DFT results

| crystal | symmetry | system | theory | remark | result | experiment |
|---|---|---|---|---|---|---|
| NiSi2 (nickel disilicide) | Fm-3m | under 4 GPa | PET-OMAD-S (machine-learned potential) | - | volume 12.8 Å³/atom | NiSi2 (Fm-3m) at ambient pressure: volume 13.17 Å³/atom (diffraction) |
| SnCdSeTe | P3m1 | using the CdZnSeTe cell parameters | PBEsol | - | density of states within about 0.2 eV of the Fermi level 0.208 states/eV per atom; mean Fermi velocity 5.454 10⁵ m/s | - |
| α-gallium | - | -0.5% [100] uniaxial strain | PET-OMAD-S (machine-learned potential) | - | volume 19.1 Å³/atom | unstrained Ga (Cmce): volume 19.47 Å³/atom (diffraction) |
| B1 yttrium monosulfide | - | - | r²SCAN | - | density of states within about 0.2 eV of the Fermi level 0.445 states/eV per atom; mean Fermi velocity 8.948 10⁵ m/s; shear modulus (Hill average) 47.43 GPa; Young's modulus (Hill average) 122.9 GPa; elastic constant C11 241.0 GPa; elastic constant C12 29.53 GPa | shear modulus 48.88 GPa (NaCl type, polycrystal), Young's modulus 125.5 GPa (single crystal, isotropic average of ultrasonic single-crystal elastic constants), C11 250 GPa, C12 20 GPa |
| ZnSe (zinc(II) selenide) | - | +2% [001] uniaxial strain | WC | - | volume 22.4 Å³/atom | unstrained ZnSe (F-43m): volume 22.76 Å³/atom (diffraction) |
| CaCu2Si2 | I4/mmm | - | PET-OMAD-S (machine-learned potential) | - | bulk modulus 96 GPa | bulk modulus 93 GPa |
| ordered W0.25Mo0.75 | P2/m | - | PBEsol | - | volume 15.4 Å³/atom | - |
| Ru2LaSi2 | I4/mmm | - | PBEsol | - | formation energy -0.90 eV/atom | - |
| cristobalite-type BPO4 | I-4 | +0.5% biaxial strain in the (001) plane | optB86b-vdW | - | computed band gap 7.52 eV | - |
| antifluorite beryllium carbide | - | (001)-plane biaxial strain: +0.8% | PBE | - | energy relative to the unstrained cell 1.216 meV/atom; mean in-plane stress, positive in tension 4.542 GPa | - |
| NbTiB | P3m1 | using the TiNbC cell parameters | r²SCAN | doubtful | Drude plasma energy (along c) 2.118 eV | - |
| antifluorite dipotassium sulfide | - | - | PBEsol | - | lattice constant a 7.344 Å; density 1.849 g/cm³; mean distance to the nearest neighbour 3.180 Å | a = 7.39 Å (fluorite, X-ray diffraction), density 1.74 g/cm³ |
| α-LiAlO2 | R-3m | at 3 GPa | PBE+D4 | - | volume 7.9 Å³/atom | LiAlO2 (P41212) at ambient pressure: volume 10.43 Å³/atom (345 K, diffraction) |
| AlSb (aluminum antimonide) | - | - | PBEsol | - | Poisson's ratio (Hill average) 0.270; Vickers hardness (empirical estimate) 4.404 GPa; longitudinal speed of sound in a polycrystal 4.675 km/s; transverse speed of sound in a polycrystal 2.624 km/s; elastic Debye temperature 282.5 K | Poisson's ratio 0.33 (zincblende), Knoop hardness 4 GPa, longitudinal speed of sound 4.91 km/s, transverse speed of sound 2.84 km/s, Debye temperature 292 K (referred to 0 K) |
| Cd3HgS4 | Cm | - | PBEsol | - | computed band gap 0.60 eV | - |
| α-copper gallium oxide | - | under 5 GPa | PET-OMAD-S (machine-learned potential) | - | shear modulus (Hill average) 55.79 GPa; Young's modulus (Hill average) 152.1 GPa; elastic constant C11 264.1 GPa; elastic constant C12 101.6 GPa; elastic constant C13 120.2 GPa; elastic constant C33 540.8 GPa | - |
| Sr4Se3O | Pm-3m | - | PET-OMAD-S (machine-learned potential) | doubtful: the cell and its end members may not have kept one structure | energy of mixing from SrO and SrSe in the Fm-3m structure 225.2 meV/atom | - |
| c-boron arsenide | - | (111)-plane biaxial strain: -0.8% | PBEsol | - | bulk modulus 149 GPa | unstrained BAs (cubic, F-43m): bulk modulus 148 GPa |
| vacancy-ordered double perovskite Rb2PtCl6 | Fm-3m | - | PBEsol | - | computed band gap 1.80 eV | - |
| AgBiS2 (silver bismuth disulfide) | R-3m | - | PBEsol | - | lattice constant a 3.989 Å; lattice constant c 18.48 Å; density 7.454 g/cm³; mean distance to the nearest neighbour 2.744 Å | a = 4.07, c = 19.06 Å (β, matildite); AgBiS2 (matildite, P-3m1): density 6.99 g/cm³ (calculated from cell, X-ray) |
| AuCu3-type lanthanum tristannide | - | - | PBEsol | - | longitudinal speed of sound in a polycrystal 3.721 km/s; transverse speed of sound in a polycrystal 2.056 km/s; elastic Debye temperature 228.8 K | Debye temperature 205 K (calorimetric, experimental value quoted from Bucher et al.) |
| antifluorite lithium selenide | Fm-3m | under 1.5 GPa | HSE06@PBE | - | computed band gap 3.75 eV | - |
| Au7Nb | Im-3m | - | PET-OMAD-S (machine-learned potential) | - | formation energy 0.13 eV/atom | - |
| KO3Br | R3m | under 3 GPa | LDA | - | computed smallest direct gap 3.250 eV | - |
| ordered CdS0.5Se0.5 | P-4m2 | +1% [001] uniaxial strain | AM05 | - | mean electron effective mass 0.08 m_e | - |
| Mo3Ag | Pm-3m | - | WC | - | formation energy 0.40 eV/atom | - |
| NbTi2CN2 | P3m1 | - | r²SCAN | - | formation energy -1.47 eV/atom | - |
| KN3 | R-3m | - | r²SCAN | doubtful | hole mass (harmonic mean over directions) 2.339 m_e | - |
| GaBAs2 | R3m | - | r²SCAN | - | formation energy -0.06 eV/atom | - |
| Al3Ru2Ni | P-3m1 | - | r²SCAN | - | computed band gap 0.00 eV | - |
| InBP2 | R3m | - | PBEsol | - | density of states within about 0.2 eV of the Fermi level 0.100 states/eV per atom; shear modulus (Hill average) 42.68 GPa; Young's modulus (Hill average) 109.9 GPa; elastic constant C11 119.8 GPa; elastic constant C12 48.24 GPa; elastic constant C13 60.48 GPa | - |
| Mg7Li | P-6m2 | - | MEAM (force field) | - | energy of mixing from Mg and Li in the P63/mmc structure -10.23 meV/atom | - |